DFT results

With PET-MAD-S 1.6 (machine-learned potential), we obtain for kesterite Cu2ZnSnSe4 [I-4] an atomic volume of 23.2 Å3/atom. In experiments on Cu2ZnSnSe4 (I-42m), the volume is 22.93 Å³/atom (diffraction).
With PET-OMAD-S (machine-learned potential), we obtain for ordered Zr0.5Hf0.5N [P-6m2, No. 187] an atomic volume of 11.5 Å3/atom.